{"compound": "PtFe", "system": "film with its surfaces parallel to the (110) planes, about 8 Å thick", "method": "PBEsol", "electronic DOS in a window of about ±0.2 eV centered on the Fermi energy [states/eV per atom]": 1.120, "spin polarization near the Fermi level [%]": -51.05, "maximum local spin moment [μ_B]": 3.080}
{"compound": "HfSn3Ge2Si2O16", "space_group": "No. 5", "method": "SevenNet-l3i5 (machine-learned potential)", "polycrystalline shear wave velocity [km s⁻¹]": 2.709, "elastic Debye temperature θ_D [K]": 416.8}
{"compound": "(10-10) Ti2CN surface", "space_group": "No. 164", "system": "10.4 Å film", "method": "PBE", "electronic DOS in a window of about ±0.2 eV centered on the Fermi energy [states/eV per atom]": 0.578}
{"compound": "TiMoN", "space_group": "No. 157", "system": "neutral N monovacancy (site 1 of 2), 27-atom cell", "method": "PBE", "average outward movement of the atoms coordinating the defect site [Å]": 0.016, "largest displacement magnitude among host-lattice atoms [Å]": 0.031}
{"compound": "CoNiB", "space_group": "No. 46", "method": "PBEsol", "electronic DOS in a window of about ±0.4 eV centered on the Fermi energy [states/eV per atom]": 1.005, "spin polarization near the Fermi level [%]": -18.50, "maximum local spin moment [μ_B]": 0.296}
{"compound": "(110) Pb3SeTe2 surface", "space_group": "No. 139", "system": "6.3 Å film", "method": "PBEsol", "mean NN distance [Å]": 2.921, "film thickness (nucleus to nucleus) [Å]": 3.409, "shortest nearest-neighbor distance [Å]": 2.774}
{"compound": "Ba2NbRuO6", "space_group": "No. 225", "system": "Y at the Ba position, 1 in 8", "method": "r2SCAN", "remark": "doubtful", "electronic DOS in a window of about ±0.4 eV centered on the Fermi energy [states/eV per atom]": 0.243, "spin polarization near the Fermi level [%]": -82.99}
{"compound": "Nb", "method": "optB86b-vdW", "atomic volume [Å³ per atom]": 17.7, "expt.": "volume 17.98 Å³/atom (diffraction)"}
{"compound": "(010) RuCo5Ni surface", "space_group": "No. 8", "system": "5.1 Å film", "method": "PBE", "electronic DOS in a window of about ±0.2 eV centered on the Fermi energy [states/eV per atom]": 1.425, "spin polarization near the Fermi level [%]": -36.87, "maximum local spin moment [μ_B]": 1.924}
{"compound": "(110) TiMnGa2 surface", "space_group": "No. 47", "system": "8.8 Å film", "method": "PW91", "electronic DOS in a window of about ±0.2 eV centered on the Fermi energy [states/eV per atom]": 0.897, "spin polarization near the Fermi level [%]": -6.38, "maximum local spin moment [μ_B]": 2.638}
{"compound": "α-LiAlO2", "space_group": "R-3m", "method": "revPBE", "atomic volume [Å³ per atom]": 8.5, "expt.": "LiAlO2 (P41212): volume 10.52 Å³/atom (diffraction)"}
{"compound": "(110) YSc2In2N5 surface", "space_group": "No. 12", "system": "9.4 Å film", "method": "r2SCAN", "conduction band minimum below the vacuum level [eV]": 3.17}
{"compound": "(11-20) Al2CS surface", "space_group": "No. 160", "system": "8.5 Å film", "method": "PBEsol", "electronic DOS in a window of about ±0.2 eV centered on the Fermi energy [states/eV per atom]": 0.259}
{"compound": "(110) InP surface", "system": "16.6 Å film", "method": "PBE", "conduction band minimum below the vacuum level [eV]": 4.13, "expt.": "electron affinity 4.4 eV ((110) face, derived from the photoelectric threshold)"}
{"compound": "tetragonal AgInSe2", "method": "r2SCAN+rVV10", "atomic volume [Å³ per atom]": 27.6, "expt.": "volume 27.00 Å³/atom (diffraction)"}
{"compound": "(010) YVSi2 surface", "space_group": "No. 26", "system": "10.7 Å film", "method": "LDA", "remark": "doubtful: it includes the strain energy of another functional's geometry", "surface formation energy [J/m^2]": 1.81}
{"compound": "CoCu5", "space_group": "No. 10", "method": "MACE-MPA-0 (machine-learned potential)", "formation energy from the elements [eV atom⁻¹]": 0.08}
{"compound": "rock salt MgS", "system": "neutral Mg self-interstitial, 54-atom cell", "method": "PBE+D3(BJ)", "remark": "doubtful: the moment doesn't fit the electron count, so bands are partly filled on this k-mesh", "net μ_spin per cell [μ_B]": 1.249, "maximum local spin moment [μ_B]": 0.036}
{"compound": "ordered Mg0.5Zn0.5F2", "space_group": "No. 65", "method": "PBE", "remark": "without LO-TO splitting", "highest-frequency Γ mode without LO–TO splitting [cm-1]": 488}
{"compound": "Hf5CP4", "space_group": "No. 87", "method": "r2SCAN", "formation energy from the elements [eV atom⁻¹]": -1.28}
{"compound": "Si3GeC2O2S2", "space_group": "No. 1", "method": "MACE-MPA-0 (machine-learned potential)", "atomic volume [Å³ per atom]": 16.6}
{"compound": "(11-20) ordered WGe0.5Si0.5 surface", "space_group": "No. 187", "system": "4.7 Å film", "method": "PBEsol", "remark": "doubtful", "electronic DOS in a window of about ±0.2 eV centered on the Fermi energy [states/eV per atom]": 0.305}
{"compound": "YAlPAs", "space_group": "No. 25", "system": "Te at the P position, 1 in 8", "method": "SevenNet-l3i5 (machine-learned potential)", "ΔE_sub [eV]": -0.29}
{"compound": "VOClBr", "space_group": "No. 44", "system": "freestanding sheet, 3 layers", "method": "PBE+D3(BJ)", "net spin moment [Bohr magnetons per atom]": 0.25}
{"compound": "ZrSSe", "space_group": "No. 156", "system": "freestanding sheet, 1 layer", "method": "rSCAN", "remark": "doubtful", "conduction band minimum below the vacuum level [eV]": 5.20}
{"compound": "MoSi2-type Hf2Cu", "space_group": "I4/mmm", "system": "neutral O interstitial, 27-atom cell", "method": "r2SCAN", "largest displacement magnitude among host-lattice atoms [Å]": 0.107}
{"compound": "(111) bcc Fe surface", "system": "11.3 Å film", "method": "revPBE", "calculated band gap E_g [eV]": 0.00, "expt.": "bulk Fe (Im-3m): band gap 0 eV (a metal, no gap)"}
{"compound": "Hf2VS6", "space_group": "No. 12", "system": "freestanding sheet, 2 layers", "method": "PBE+D3(BJ)", "mean NN distance [Å]": 2.453, "thickness t measured between outermost atomic centres [Å]": 8.735, "average layer-to-layer distance [Å]": 5.696}
{"compound": "NbWO4", "space_group": "I-4m2", "method": "PET-OMAD-S (machine-learned potential)", "bulk modulus B [GPa]": 210}
{"compound": "TiGeSi", "space_group": "C2/c", "system": "(001) surface, 10.9 Å film", "method": "RPBE", "remark": "doubtful: it includes the strain energy of another functional's geometry", "surface formation energy [J/m^2]": 1.46}
{"compound": "(11-20) PbCdSSe surface", "space_group": "No. 160", "system": "8.1 Å film", "method": "r2SCAN", "surface formation energy [J/m^2]": 0.32}
{"compound": "Sb2SeTe2", "space_group": "No. 166", "system": "freestanding sheet, 1 layer", "method": "LDA", "remark": "doubtful", "IP [eV]": 5.11}